AlB2-type TaB2 (space group P6/mmm), Nb substituting for Ta, 25% Nb by WC -> density of states within about 0.4 eV of the Fermi level 0.324 states/eV per atom
orthorhombic SiSn (space group Imm2), ε_biaxial = -1.2%, strain plane (001) by DFT-PBE -> computed gap between filled and empty levels 0.000 eV
L12 Cu3Pt (111), 10.6 Å thick film by MEAM (force field) -> surface energy 1.4 J/m2
trigonal HgZnS2 (space group P3m1) by DFT-PBEsol -> lattice constant a 3.948 Å, lattice constant c 6.580 Å, density 6.173 g/cm³, mean distance to the nearest neighbour 2.378 Å, shortest distance between two atoms 2.311 Å
CrB-type BaPb (001) (space group Cmcm), 14.4 Å thick film by AM05 -> surface energy 0.5 J/m2
monoclinic Co2InSb (100) (space group C2/m), 6.0 Å thick film by DFT-PBE -> density of states within about 0.2 eV of the Fermi level 1.055 states/eV per atom
rhombohedral GaAl3AsSb3 (space group R3m) by PET-OMat-S (machine-learned potential) -> bulk modulus 51 GPa
Nb2CN (space group Pm), P substituting for C (site 1 of 3), 1 in 6 by SevenNet-l3i5 (machine-learned potential) -> substitution energy 0.2 eV
InSe (space group R3m) by DFT (LDA) (remark: doubtful: the gap is so narrow that the bands may be crossed or inverted) -> computed smallest direct gap 0.133 eV; vs observed: smallest direct gap 1.35 eV (rhombohedral)
SnO2 (space group P3121) by DFT-PBE -> volume 18 Å³/atom; vs observed: SnO2 (P42/mnm): volume 11.91 Å³/atom (diffraction)
ZnIn2 (space group I4/mcm), (101) surface, 4.3 Å film by DFT-PBE -> surface energy 0.5 J/m2
epsilon-Cu3Sn (100) (space group Pmmn), 4.3 Å thick film by PET-OMat-S (machine-learned potential) -> surface energy 1.0 J/m2
hexagonal YSc3B8 (space group P6/mmm), S_{B} (site 1 of 2), substituted fraction x = 1/16 by AM05 -> density of states within about 0.4 eV of the Fermi level 0.282 states/eV per atom
PtNiAl3 (space group P3m1) by DFT (LDA) (remark: doubtful: it includes the strain energy of another functional's geometry) -> formation energy -0.8 eV/atom
chalcopyrite cadmium germanium arsenide (110), 8.4 Å thick film by DFT (LDA) -> electron affinity 4.7 eV
orthorhombic ZnHgSSe (space group Pmm2), Cu_{Hg}, substituted fraction x = 1/8 by DFT-PBEsol -> computed gap between filled and empty levels 0.000 eV
rhombohedral Y2Ni2BiSb (11-20) (space group R3m), 6.8 Å thick film by DFT-PBE -> surface energy 1.2 J/m2
cubic SrCaCrReO6 (space group F-43m) by PBE+U (remark: doubtful) -> density of states within about 0.4 eV of the Fermi level 0.231 states/eV per atom, spin polarisation near the Fermi level -94.03 %, largest spin moment on one atom 2.676 μB
hexagonal NiFe (11-20) (space group P-6m2), 6.2 Å thick film by PET-OMat-S (machine-learned potential) -> surface energy 2.4 J/m2
HfZrO4 (space group Pmmn) by DFT-PBE -> computed smallest direct gap 4.238 eV
scheelite-type hafnium germanate, V_{Hf}×, 24-atom supercell, referenced to the pure elements by DFT-PBEsol -> formation energy 15.8 eV
rutile germania (001) (space group P42/mnm), 4.4 Å thick film by rigid-ion Morse (force field) -> surface energy 2.8 J/m2
hexagonal RhCo (11-20) (space group P-6m2), 5.3 Å thick film by RPBE -> net magnetic moment 1.5 μB/atom
cubic MnCo (110) (space group Pm-3m), 6.0 Å thick film by DFT-PBEsol -> work function 4.8 eV
Si2C3, (001) film, thickness of about 8 Å, with substitution of the outermost Si by Ge by DFT-PBEsol -> density of states within about 0.2 eV of the Fermi level 0.342 states/eV per atom
HfSn3O8 (space group C222) by DFT-r2SCAN -> lattice constant a 5.637 Å, lattice constant b 10.39 Å, lattice constant c 5.636 Å
CuPt-ordered In2SbAs (space group R3m), (11-20) surface, 6.8 Å film by DFT-PBE -> ionization energy 4.7 eV
TaNO (space group C2/m), (001) surface, 6.4 Å film by DFT-PBEsol -> ionization energy 6.1 eV
orthorhombic SnGeSSe (space group Pmc21), sheet, 1-layer-thick film by rev-vdW-DF2 (remark: doubtful) -> ionization energy 5.1 eV
tetragonal silicon dioxide (space group I-4), O_{i}×, supercell size: 36 atoms by WC -> computed widest gap near the Fermi level 4.368 eV, computed gap between filled and empty levels 4.368 eV; vs observed: undoped SiO2 (hexagonal, P3121): band gap 8.9 eV (direct)
HfW (space group Cmmm), (100) surface, 11.7 Å film by DFT-PBE -> density of states within about 0.2 eV of the Fermi level 1.228 states/eV per atom
hexagonal CsVF4 (space group P-62m) by DFT (LDA) (remark: doubtful: it includes the strain energy of another functional's geometry) -> formation energy -3.1 eV/atom